When Ba2TiSnO6 [P4/mmm] (at 4 GPa) is calculated with SCAN, the theoretical bandgap is 3.14 eV. When a freestanding sheet of tungsten disulphide (WS2) (+1% biaxial strain in its plane) is calculated with Stillinger-Weber (force field) (remark: without LO-TO splitting), the maximum zone-center phonon frequency (no LO-TO splitting) is 487 cm⁻¹. We ran RPBE on Ge1 Pd8 Si3 [Pm, no. 6] and found that its density of states within about 0.4 eV of the Fermi energy is 0.203 states/eV per atom. When cubic SRO [Pm-3m, no. 221] is calculated with r2SCAN meta-GGA, the cell volume per atom is 12.3 Å³ per atom. When SrRuO3 (Pnma) is measured, the volume is 12.08 Å³/atom (diffraction). We ran r2SCAN+rVV10 on Al1 Mo1 Os2 [Fm-3m, no. 225] and found that its lowest Γ-point phonon frequency excluding acoustic modes (imaginary reported as negative) is 180.0 cm⁻¹. When cesium sodium lanthanum chloride (Cs2NaLaCl6) [P4/mmm, no. 123] (at 4 GPa) is calculated with MACE-MPA-0 (machine-learned potential), the cell volume per atom is 30.2 Å³ per atom. When Mg1 Nb2 [P63/mmc, no. 194] is calculated with DFT (PBEsol), the cell volume per atom is 17.8 Å³ per atom. When N2 O1 Si1 Ti1 [Cc, no. 9] is calculated with DFT (PBEsol) (remark: doubtful), the mh* (harmonic average over directions) is 2.187 mₑ. When Ruddlesden-Popper strontium orthostannate [I4/mmm, no. 139] (+2% biaxial strain in the (100) plane, other dimensions held) is calculated with DFT (PBEsol), the mh* (harmonic average over directions) is 1.368 mₑ, the strain energy Es is 10.40 meV per atom and the average of the two in-plane principal stresses (tension taken as positive) is 5.575 GPa. When Al1 As4 In3 [P-43m, no. 215] (on the lattice of AlGa3As4) is calculated with HSE06@PBE, the theoretical Eg (direct) is 1.983 eV. We ran DFT (PBEsol) on Gd2 P1 Se1 [R-3m, no. 166] (+1.5% biaxial strain in the (0001) plane, other dimensions held) and found that its net spin moment is 0.00 μB/atom. We ran DFT (PBEsol) on Mn1 O8 Sr3 V1 [R3m, no. 160] and found that its unit cell dimension a is 5.535 Å, its lattice constant c is 20.11 Å, its ρ is 4.636 g/cm3, its average nearest-neighbor distance is 1.873 Å, its smallest first-neighbour distance of vanadium is 1.695 Å and its maximum first-shell V–neighbour separation r_max is 1.713 Å.